Computed values

Experimentally, In (I4/mmm) has a volume of 25.49 Å³/atom (diffraction).
Task: estimate the RPBE result for In (space group I4/mmm).
Answer: cell volume per atom 29 Å³ per atom

Task: estimate the PBEsol result for GaInNAs (space group R3m).
Answer: cell volume per atom 19 Å³ per atom